DFT results

* Cd3Zn2Se3Te2 in R3m: MACE-MPA-0 (machine-learned potential) formation energy -0.4 eV per atom
* Sn2Hg2SeTe3 in Cmmm: PET-OMAD-S (machine-learned potential) volume 28 Å³ per atom
* Sr2AlTaO6 in P4/mmm, started as P4/mmm (form 1): RS-DDH theoretical band gap 4.7 eV
* TaIr$_{3}$ in Pmmn, orthorhombic: r2SCAN density of states within about 0.4 eV of the Fermi level 0.580 states/eV per atom, shear modulus (Hill average) 190.9 GPa, Young's modulus (Hill average) 483.4 GPa, highest zone-centre vibration of the computed cell 194.6 cm⁻¹, Poisson's ratio (Hill average) 0.266, longitudinal speed of sound in a polycrystal 5.338 km/s
* AgCuCdSiS$_{4}$ in I-4, tetragonal: AM05 hole mass (harmonic mean over directions) 0.492 m_e
* FeVO$_{4}$ in C2/m, monoclinic: r2SCAN (remark: not the ground state) volume 12 Å³ per atom [lab value: FeVO4 (Cmcm): volume 11.86 Å³/atom (diffraction)]
* Mn$_{2}$P in P6$_{3}$/mmc, hexagonal: PBEsol (remark: doubtful: it relaxed to a cell whose proportions differ from the given one's by over 8%) bulk modulus 235 GPa
* MoNi$_{3}$Si$_{5}$ in P3m1, trigonal: PET-OMat-S (machine-learned potential) (remark: without LO-TO splitting) highest zone-center phonon frequency 389 cm⁻¹